Calculated properties

At the hybrid DFT (HSE06) level, ZrSe3 (zirconium triselenide) (P21/m) (remark: of the electrons alone, at long wavelengths) shows an index of refraction (n) of 2.73 and an optical anisotropy Δn of 0.812.
According to DFT (LDA), chalcopyrite ZnSnAs2 (I-42d) has a lattice parameter along the a axis of 5.782 Å and a cell parameter along the c axis of 11.618 Å. In experiments on it, a = 5.852, c = 11.705 Å (tetragonal).
According to vdW-DF2, CdCl2-type nickel dichloride has a lattice parameter along the a axis of 3.597 Å and a cell parameter along the c axis of 17.478 Å. In the lab, it shows a = 3.481, c = 17.3 Å (CdCl2 type, 298 K).
According to rev-vdW-DF2, B20 PdGa has a lattice parameter along the a axis of 4.932 Å. In experiments on PdGa (P213), a = 4.897 Å (295 K, Guinier powder X-ray diffraction).
According to PBEsol, under hydrostatic pressure, hausmannite (trimanganese tetroxide) has a bulk modulus of 129 GPa. Measurements on it find a bulk modulus of 137 GPa (hausmannite, powder, isothermal, K' assumed 4, diamond anvil cell XRD).
At the DFT (r2SCAN) level, cubic Laves phase TaCo2 shows a spin magnetic moment of Co of 1.52 μ_B.
At the DFT (r2SCAN) level, hcp cadmium metal (P63/mmc) shows a V/N of 22.1 Å^3/atom. In the lab, Cd (P63/mmc) shows a volume of 21.59 Å³/atom (diffraction).
According to vdW-DF2, alpha-Sn (Fd-3m) (remark: without LO-TO splitting) has a maximum zone-center phonon frequency (no LO-TO splitting) of 153 cm-1. In the lab, Sn (diamond cubic (alpha-Sn), Fd-3m) shows a highest zone-centre phonon of 198 cm⁻¹ (film, 300 K, Raman spectroscopy).
According to DFT (PBE), Ag2In2GeSe6 (Cc) has a formation energy per atom of -0.36 eV per atom.
At the DFT (r2SCAN) level, cubic Laves phase GdRh2 shows a magnetic moment per atom of 2.33 μ_B/atom. Experiment gives it a net moment of 2.33 μB/atom (roughly, by magnetic measurements).
At the HSEsol level, alpha′-gallium sesquisulfide (Cc) (remark: without LO-TO splitting) shows a maximum zone-center phonon frequency (no LO-TO splitting) of 415 cm-1. Measurements on it find a highest zone-centre phonon of 407 cm⁻¹ (powder, Raman scattering).
According to RPBE, pyrochlore lanthanum zirconium oxide has a bulk modulus of 146 GPa. When La2Zr2O7 (Fd-3m) is measured, the bulk modulus is 171 GPa (pyrochlore, 298 K, value for fully dense material, ultrasonic pulse-echo).
According to r2SCAN+rVV10, Mo2BC (molybdenum boron carbide) (Cmcm) has a bulk modulus of 339 GPa.
At the r2SCAN+D3 level, wurtzite cadmium(II) sulfide (P63mc) (remark: the highest polar mode's) shows a TO phonon frequency at Γ of 238 cm-1. When it is measured, the zone-centre TO phonon is 228 cm⁻¹ (wurtzite, A1 (E parallel to c)).
According to optB88-vdW, Ta4AlC3 (P63/mmc) (remark: without LO-TO splitting) has a maximum zone-center phonon frequency (no LO-TO splitting) of 702 cm-1. In experiments on it, the highest zone-centre phonon is 685 cm⁻¹ (α, highest Raman-active mode, E1g, Raman spectroscopy).
According to HSE06+D3, SrFe2As2 (strontium iron arsenide) (I4/mmm) (remark: in its own antiferromagnetic order) has a magnetic moment per atom of 0.00 μ_B/atom.